Computed values

Within DFT (PBE), monoclinic C3Si5 (space group C2/c) is found to have an average distance from the C site to its 4 nearest neighbors of 1.883 Å.

Within DFT-LDA, orthorhombic Ru2NiAl3 intermetallic (space group Pmmm) is found to have an E_f of -0.72 eV per atom.

cubic GeO6Sr2Zr (space group Fm-3m) (under 5 GPa pressure) was studied in HSE06@PBE, where its computed direct band gap equals 6.407 eV.

tetragonal Ge5HfN8 (space group I-4) was studied in r2SCAN meta-GGA (remark: doubtful: it includes the strain energy of another functional's geometry), where its E_f equals -0.33 eV per atom.

hexagonal CeNiPdAl3 intermetallic (space group P6_3/mmc) was studied in PET-OMat-S (machine-learned potential) (remark: without LO-TO splitting), where its top zone-centre optical mode equals 442 cm⁻¹.

Within PET-OMat-S (machine-learned potential), Ta2NbMoCo8 (space group P3m1) (+2.4% biaxial strain in the (0001) plane) is found to have a V/N of 12.9 Å³/atom.

An ultrathin sheet of S3SeSnTa (-1% in-plane biaxial strain) was studied in r2SCAN meta-GGA, where its DOS near EF (about ±0.2 eV) equals 0.399 states/eV per atom, its ΔE vs. the undeformed cell equals 1.667 meV per atom and its average in-plane stress σ2D (+ tensile, − compressive) equals -0.735 N/m.

Within DFT (PBE), hexagonal La2MgP2Te (space group P-6m2) is found to have a calculated density of 3.954 g/cm3, an average nearest-neighbour interatomic distance of 2.718 Å, an a of 4.565 Å, a c of 11.44 Å and an average distance from the Mg site to its 2 nearest neighbors of 2.375 Å.

body-centered cubic Mo was studied in DFT (PBEsol), where its mean magnitude of the group velocity on the Fermi surface equals 7.888 10⁵ m/s, its arithmetic mean of the Voigt and Reuss shear moduli equals 124.0 GPa, its Young's modulus E in the Hill approximation equals 323.7 GPa, its elastic stiffness constant C11 equals 488.1 GPa, its elastic stiffness constant C12 equals 172.0 GPa and its elastic stiffness constant C44 equals 105.3 GPa. Experiment gives it a shear modulus of 123 GPa (isotropic-solid value), a Young's modulus of 343 GPa (298 K, wire), a C11 of 460 GPa (bcc), a C12 of 172.92 GPa (bcc) and a C44 of 110 GPa (single crystal, 293 K, ultrasonic).

Within r2SCAN meta-GGA, orthorhombic zirconium molybdenum silicide (ZrMoSi4) (space group Cmme) is found to have a DOS near EF (about ±0.4 eV) of 0.249 states/eV per atom.

trigonal Co5Ag2Cu intermetallic (space group P3m1) was studied in r2SCAN meta-GGA, where its DOS near EF (about ±0.2 eV) equals 0.572 states/eV per atom, its spin polarization P close to the Fermi level equals -53.91 % and its largest on-site spin moment equals 1.969 Bohr magnetons.

tetragonal CNTi4 (space group I-4m2) was studied in DFT (PBEsol), where its V/N equals 12.7 Å³/atom.

Within rev-vdW-DF2, tetragonal lithium bismuth oxide (LiBiO2) (space group P4mm) is found to have a V/N of 14.1 Å³/atom. As measured, LiBiO2 (Ibam) has a volume of 14.51 Å³/atom (diffraction).

Within PET-MAD-S 1.6 (machine-learned potential), rhombohedral ordered In0.5Ga0.5As0.5Sb0.5 (space group R3m) is found to have an E_f of -0.23 eV per atom.

monoclinic Mn2IrCo intermetallic (space group C2/m) was studied in DFT (PBEsol) (remark: not the ground state), where its E_f equals -0.03 eV per atom.

Within PBE+D3, Si-II is found to have a DOS near EF (about ±0.2 eV) of 0.353 states/eV per atom and a mean magnitude of the group velocity on the Fermi surface of 12.61 10⁵ m/s.